Benchmark for C4H10Cl4S2Te (P21)

Volume
- calculated, r2SCAN+rVV10: 14.27 Å³/atom
- measured: 14.54 Å³/atom (120 K, diffraction)